{"formula": "CdCsP", "sg": "P4/nmm", "xc": "r2SCAN+rVV10", "calculated least direct gap [eV]": 0.71}
{"formula": "Dy21Cs6S34Cl", "sg": "C2/m", "xc": "r2SCAN+rVV10", "remark": "4f levels left out", "calculated least direct gap [eV]": 2.19}
{"formula": "Cr4GaAgSe8", "sg": "F-43m", "xc": "DFT-HSE06", "calculated least direct gap [eV]": 0.56}
{"formula": "Sr6Si2NH", "sg": "P2_1/c", "xc": "r2SCAN+rVV10", "calculated least direct gap [eV]": 1.02}
{"formula": "Rb2GeOSeS", "sg": "C2/m", "xc": "DFT-HSE06", "calculated least direct gap [eV]": 3.67, "calculated band gap with spin-orbit coupling [eV]": 3.57}
{"formula": "C20H12Cl2HgN2", "sg": "P2/c", "xc": "DFT-HSE06", "calculated least direct gap [eV]": 2.85, "calculated band gap with spin-orbit coupling [eV]": 2.83, "calculated least direct gap with spin-orbit coupling [eV]": 2.85}
{"formula": "CuSe3Br", "sg": "Pmna", "xc": "DFT-HSE06", "calculated least direct gap [eV]": 2.21, "calculated band gap with spin-orbit coupling [eV]": 1.91, "measured": "CuSe3Br (phase not stated): optical gap = 2.0 eV (single crystal, 298 K, approximate value, spectral reflectance)"}
{"formula": "C14H10Cl4", "sg": "P2_1", "xc": "DFT-HSE06", "calculated least direct gap [eV]": 4.76, "calculated band gap with spin-orbit coupling [eV]": 4.73}
{"formula": "MnTlRbBr4", "sg": "P2_1/m", "xc": "DFT-HSE06", "calculated least direct gap [eV]": 4.66, "calculated band gap with spin-orbit coupling [eV]": 4.31}
{"formula": "C11H11NO4", "sg": "P-1", "xc": "DFT-HSE06", "calculated least direct gap [eV]": 3.01, "calculated band gap with spin-orbit coupling [eV]": 2.99}
{"formula": "PdCa6O8", "sg": "Fm-3m", "xc": "GW (G0W0@r2SCAN)", "calculated least direct gap [eV]": 3.71, "quasiparticle weight at valence top": 0.75, "quasiparticle weight at conduction bottom": 0.78, "calculated band gap with spin-orbit coupling [eV]": 3.66, "calculated least direct gap with spin-orbit coupling [eV]": 3.66}
{"formula": "Bi2NaRbO4", "sg": "C2", "xc": "DFT-HSE06", "calculated least direct gap [eV]": 3.11, "calculated band gap with spin-orbit coupling [eV]": 2.98, "calculated least direct gap with spin-orbit coupling [eV]": 3.00}
{"formula": "Zn2CaSb2", "sg": "P-3m1", "xc": "r2SCAN+rVV10", "calculated least direct gap [eV]": 0.16, "calculated band gap with spin-orbit coupling [eV]": 0.00, "measured": "band gap = 0.26 eV (polycrystal, thermal gap from the Seebeck maximum)"}
{"formula": "Ba3Zn2B3O9F", "sg": "Pnma", "xc": "DFT-r2SCAN", "calculated least direct gap [eV]": 4.23}
{"formula": "Ag6Si2O7", "sg": "C2/m", "xc": "DFT-HSE06", "calculated least direct gap [eV]": 1.46, "calculated band gap with spin-orbit coupling [eV]": 1.45}
{"formula": "ZnCaGe2N4", "sg": "I-4", "xc": "DFT-HSE06", "calculated least direct gap [eV]": 3.08, "calculated band gap with spin-orbit coupling [eV]": 3.09}
{"formula": "CeTl3Sb2Te6", "sg": "C2/m", "xc": "r2SCAN+rVV10", "calculated least direct gap [eV]": 0.57, "calculated band gap with spin-orbit coupling [eV]": 0.33}
{"formula": "Bi6MoO12", "sg": "R-3", "xc": "DFT-HSE06", "calculated least direct gap [eV]": 2.98, "calculated band gap with spin-orbit coupling [eV]": 2.44, "calculated least direct gap with spin-orbit coupling [eV]": 2.77}
{"formula": "C6H10Cl2CuN14", "sg": "P2_1/c", "xc": "DFT-HSE06", "calculated least direct gap [eV]": 3.45}
{"formula": "Cu2NaK2Cl6", "sg": "C2/m", "xc": "DFT-HSE06", "calculated least direct gap [eV]": 0.40}
{"formula": "RaNaBS3", "sg": "C2/m", "xc": "DFT-HSE06", "calculated least direct gap [eV]": 3.62, "calculated band gap with spin-orbit coupling [eV]": 3.41, "calculated least direct gap with spin-orbit coupling [eV]": 3.62}
{"formula": "Sr2Sc2B4O11", "sg": "P-1", "xc": "DFT-HSE06", "calculated least direct gap [eV]": 6.50, "calculated band gap with spin-orbit coupling [eV]": 6.47}
{"formula": "C18H10Cl2O2S2", "sg": "P-1", "xc": "DFT-HSE06", "calculated least direct gap [eV]": 2.01, "calculated band gap with spin-orbit coupling [eV]": 1.99, "measured": "optical gap = 2.08 eV (295 K, optical spectroscopy)"}
{"formula": "MnYTlSe3", "sg": "Cmcm", "xc": "DFT-HSE06", "calculated least direct gap [eV]": 2.58, "calculated band gap with spin-orbit coupling [eV]": 2.37}